Si / GFN1-xTB (tight binding) / volume 22.0 Å³/atom; vs observed: volume = 20.02 Å³/atom (diffraction)
InGaNAs (Pmm2) / DFT-PBE / volume 19.5 Å³/atom